SCAN+rVV10 predicts that AgScInAl (Pmmm) has a V/N of 18.9 Å3/atom. PET-MAD-S 1.6 (machine-learned potential) gives Y$_2$In$_4$O$_9$ (Cm) ((001) in-plane biaxial strain of -1%) a V/N of 12.6 Å3/atom. Experimentally, AgInS2 (R-3m) has a volume of 19.76 Å³/atom (diffraction). DFT (PBEsol) gives AgInS$_2$ (Ama2) a V/N of 24.0 Å3/atom. Experiment gives unstrained Al4CO4 (Cmc21) a volume of 12.46 Å³/atom (diffraction). DFT (PBEsol) gives Al4CO4 (Cmc21) (+1.5% uniaxial strain along [001]) a V/N of 12.7 Å3/atom. DFT (PBEsol) gives Ag$_2$ZnF$_4$ (Aem2) a V/N of 15.1 Å3/atom. MACE-MPA-0 (machine-learned potential) predicts that MgAu$_4$P$_2$ (P4$_2$/mnm) has a V/N of 19.1 Å3/atom. DFT (PBEsol) predicts that AlGa2N3 (Cmc21) has a V/N of 11.1 Å3/atom. DFT (PBEsol) predicts that Fe$_2$CoB$_2$ (Immm) (pressure: 15 GPa) has a V/N of 7.9 Å3/atom. MS2 gives HfTiO4 (P-421m) (+1.6% biaxial strain in the (001) plane) a V/N of 11.7 Å3/atom. In the lab, La2O3 (Ia-3) shows a volume of 18.62 Å³/atom (diffraction). HSE06 hybrid DFT predicts that hexagonal La$_2$O$_3$ has a V/N of 16.3 Å3/atom. PET-OMAD-S+D3(BJ) (machine-learned potential) predicts that Si2H6Zn (P21/c) (remark: doubtful: it relaxed to a cell whose proportions differ from the given one's by over 8%) has a V/N of 10.6 Å3/atom. SevenNet-l3i5 (machine-learned potential) predicts that Rh$_5$Ni (P$\bar{3}$m1) has a V/N of 13.8 Å3/atom. AM05 gives ordered In$_{0.25}$Ga$_{0.25}$Al$_{0.5}$P (R3m) a V/N of 21.9 Å3/atom. PET-MAD-S 1.6+D3(BJ) (machine-learned potential) gives C$_6$H$_{12}$Se$_2$ (P$\bar{1}$) (pressure: 2 GPa) a V/N of 9.0 Å3/atom. r2SCAN meta-GGA predicts that WNi$_5$Al$_4$ (P4/mmm) ((001) in-plane biaxial strain of -1.5%) has a V/N of 11.8 Å3/atom. Experiment gives Bi (R-3m) a volume of 35.39 Å³/atom (diffraction). SCAN+rVV10 predicts that Bi (Pnma) (initial symmetry P21/m) (remark: doubtful) has a V/N of 33.3 Å3/atom.